## CuW2Ta [Fm-3m]
HSE06 results
mean density of states in a window of roughly ±0.2 eV centred on E_F: 0.482 states/eV per atom

## Ag5Pt3 [P4/mmm]
r²SCAN+rVV10 results
remark: doubtful
mean density of states in a window of roughly ±0.2 eV centred on E_F: 0.681 states/eV per atom

## ReWS4 [R3m]
OFR2 results
remark: doubtful: the average over energy may be far from the value at the Fermi level itself, and can even change the other way
mean density of states in a window of roughly ±0.2 eV centred on E_F: 0.681 states/eV per atom

## AlGa4N2As3 [R3m]
LDA results
mean density of states in a window of roughly ±0.2 eV centred on E_F: 0.073 states/eV per atom

## SrPbO3 (strontium metaplumbate) [Pm-3m]
r2SCAN results
mean density of states in a window of roughly ±0.2 eV centred on E_F: 0.116 states/eV per atom

## Pt2NiAuAl6 [P3m1]
PBEsol results
mean density of states in a window of roughly ±0.2 eV centred on E_F: 0.195 states/eV per atom

## Mn4TiTaB2 [Amm2], +1.6% uniaxial deformation along [100]
r2SCAN results
remark: doubtful
mean density of states in a window of roughly ±0.2 eV centred on E_F: 0.589 states/eV per atom
spin polarization near the Fermi level: 3.43 %
maximum local spin moment: 2.605 μB
E_strain: 2.638 meV per atom
axial stress under uniaxial loading (tensile positive): 4.540 GPa

## AuCu3 [I4/mmm]
SCAN results
mean density of states in a window of roughly ±0.2 eV centred on E_F: 0.277 states/eV per atom
⟨v_F⟩: 10.56 10⁵ m/s

## PdCuAg2K2S4 [Cm]
optB88-vdW results
remark: doubtful: the cell's symmetry or starting geometry may have kept it from a lower structure
mean density of states in a window of roughly ±0.2 eV centred on E_F: 0.282 states/eV per atom

## Pt6SiSb [P4/mmm]
HSE06 results
mean density of states in a window of roughly ±0.2 eV centred on E_F: 0.359 states/eV per atom

## Ga6Ag2AuPd [P2]
optB86b-vdW results
mean density of states in a window of roughly ±0.2 eV centred on E_F: 0.334 states/eV per atom

## Mn7CuN2 [P4/mmm]
LAK results
mean density of states in a window of roughly ±0.2 eV centred on E_F: 0.499 states/eV per atom
spin polarization near the Fermi level: -51.02 %
maximum local spin moment: 3.909 μB

## WPd4 [I4/m]
LDA results
remark: doubtful: the average over energy may be far from the value at the Fermi level itself, and can even change the other way
mean density of states in a window of roughly ±0.2 eV centred on E_F: 0.761 states/eV per atom

## MoW2Se3Te3 [P3m1], at 4 GPa
WC results
mean density of states in a window of roughly ±0.2 eV centred on E_F: 0.364 states/eV per atom

## Ga5Fe2Sr [Immm]
r2SCAN results
mean density of states in a window of roughly ±0.2 eV centred on E_F: 0.520 states/eV per atom
spin polarization near the Fermi level: -49.21 %
maximum local spin moment: 2.334 μB

## diamond-cubic Ge [Fd-3m]
PBEsol results
mean density of states in a window of roughly ±0.2 eV centred on E_F: 0.019 states/eV per atom
G_Hill: 47.20 GPa
Hill Young's modulus E_H: 115.1 GPa
elastic constant C11: 115.0 GPa
elastic constant C12: 45.08 GPa
elastic constant C44: 57.72 GPa
measured: shear modulus = 56.46 GPa, Young's modulus = 130 GPa, C11 = 126 GPa (diamond, 300 K), C12 = 48.26 GPa (diamond, single crystal, 298 K), C44 = 67.1 GPa (at room temperature, by ultrasonic waves, on a single crystal)

## Sn4Pd2Ag [R-3m]
r2SCAN results
remark: doubtful
mean density of states in a window of roughly ±0.2 eV centred on E_F: 0.345 states/eV per atom

## Al4GaY2Si [Amm2], biaxial ε_∥ = -0.75%, (001) plane
HSE06 results
mean density of states in a window of roughly ±0.2 eV centred on E_F: 0.172 states/eV per atom
E_strain: 0.267 meV per atom
avg. in-plane stress (+ = tension): -0.337 GPa

## L12 triiron aluminide
PBEsol results
mean density of states in a window of roughly ±0.2 eV centred on E_F: 0.609 states/eV per atom
⟨v_F⟩: 2.751 10⁵ m/s
spin polarization near the Fermi level: -14.46 %
G_Hill: 55.23 GPa
Hill Young's modulus E_H: 150.3 GPa
elastic constant C11: 193.6 GPa
measured: Fe3Al (Fm-3m): Young's modulus = 141 GPa

## Co3Ni [Pmmn]
r2SCAN results
mean density of states in a window of roughly ±0.2 eV centred on E_F: 0.563 states/eV per atom
spin polarization near the Fermi level: -60.60 %
maximum local spin moment: 1.846 μB

## Mn5VTa4 [P4/mmm], biaxial ε_∥ = +2%, (001) plane
PBEsol results
mean density of states in a window of roughly ±0.2 eV centred on E_F: 0.342 states/eV per atom
E_strain: 18.07 meV per atom
avg. in-plane stress (+ = tension): 10.43 GPa

## Co4RuNb [F-43m], (111) biaxial strain, ε_∥ = +1.5%, ε_⊥ = 0
rSCAN results
mean density of states in a window of roughly ±0.2 eV centred on E_F: 0.803 states/eV per atom
spin polarization near the Fermi level: -34.20 %
maximum local spin moment: 1.872 μB

## ZrTiGeSi3 [C2], +3.6% uniaxial strain along [001]
revTPSS results
mean density of states in a window of roughly ±0.2 eV centred on E_F: 0.374 states/eV per atom

## WNb2S2Se4 [P3m1]
rev-vdW-DF2 results
mean density of states in a window of roughly ±0.2 eV centred on E_F: 0.615 states/eV per atom